Compound, Space group, Case, Functional, Remark, Computed E_gap [eV], lab value
monoclinic Al5In3N4P4, Cm, -, PBE+D3(BJ), -, 0.0, -
monoclinic SnGeC2, Cm, -, GLLB-SC, -, 2.7, -
CoNiSi2, Pmn21, "(010) surface, 15.5 Å film", DFT-PBEsol, -, 0.0, -
beta-NaFeO2-type LiInSe2, -, "(0 1 0) face, 8.6 Å film", r2SCAN+rVV10, -, 2.3, "bulk LiInSe2 (Pna21): band gap 2.83 eV (300 K, UV-vis-NIR transmission)"
rhombohedral GeSb2Te4, R3m, -, hybrid DFT (HSE06), -, 0.4, -
rhombohedral RbKCl2, R-3m, -, PBE0@PBE, -, 7.2, -
orthorhombic CaHfTe3, Pnma, -, hybrid DFT (HSE06), -, 0.7, -
tetragonal YNbPd, I4mm, "(1 1 0) face, 11.4 Å film", DFT-PBE, -, 0.0, -
3R-ZrCl2, R3m, "sheet, 3 layers", HSE06@PBE, -, 1.4, -
GaP, -, -, HSE06@PBE, -, 2.2, "band gap 2.25 eV (zincblende, indirect)"
tetragonal BiOBr, -, "two-dimensional (2D) nanosheet, 3 layers", HSE06@PBE, -, 3.1, bulk BiOBr (P4/nmm): band gap 2.8 eV
4H-SiC, -, "(10-10) face, 10.7 Å film, hydrogen-capped", DFT-PBE, -, 2.6, "bulk SiC (4H, P63mc): band gap 3.23 eV (indirect)"
wurtzite ZnS, P63mc, "(11-20) surface, 5.8 Å film", HSE06@PBE, -, 3.8, "bulk ZnS (2H, P63mc): band gap 3.91 eV (2 K, gap at Gamma)"
AlGa3Se2S2, -, two-dimensional (2D) nanosheet, DFT-PBE, -, 2.1, -
ZrHfSe4, I-4m2, "(100) surface, 5.3 Å film", DFT-PBEsol, -, 0.8, -
hexagonal SnSiC2, P63mc, -, HSE06@PBE, -, 2.0, -
cubic Co3Cu, Pm-3m, -, AM05, -, 0.0, -
galena (PbS), Fm-3m, -, hybrid DFT (HSE06), -, 0.8, band gap 0.41 eV (bulk)
ScBiSb2Se3Te3, Pm, -, hybrid DFT (HSE06), -, 1.0, -
CdAl4, R-3m, "(10-11) surface, 7.5 Å film", DFT-PBEsol, -, 0.0, -
FeGa3, P42/mnm, "(100) surface, 12.4 Å film", DFT-PBE, doubtful, 0.0, -
tetragonal NbNO, I41md, -, DFT-PBEsol, -, 1.1, NbNO (P21/c): band gap 2.1 eV (film)
rhombohedral InBP2, R3m, "(11-20) face, 7.4 Å film", rev-vdW-DF2, -, 0.6, -
Li4H3O3Cl, P21/m, -, HSE06@PBE, -, 6.4, -
orthorhombic SnGeN2, Ima2, "(0 1 0) face, 3.8 Å film", DFT-PBEsol, -, 0.9, -
CaZnC2O6, R-3, -, HSE06@PBE, -, 6.2, -
rhombohedral CNH6F, R3m, "two-dimensional (2D) nanosheet, 3 layers", PBEsol+D3(BJ), doubtful, 1.6, -
SrPdZnSi2, I-4m2, "(100) surface, 6.4 Å film", DFT-PBE, -, 0.0, -
tetragonal Na2BrCl, P4/mmm, "(1 1 0) face, 14.4 Å film", r2SCAN+D3(BJ), -, 5.5, -
alpha-PbO2-type SnO2, -, -, GW (G0W0 from PBE), -, 2.5, "SnO2 (Pbcn): band gap 3.74 eV (film, optical transmission)"
Be2SeS, P-4m2, -, DFT-PBEsol, -, 2.4, -
trigonal Hf4TeSe6S, P3m1, -, DFT-PBE, -, 0.2, -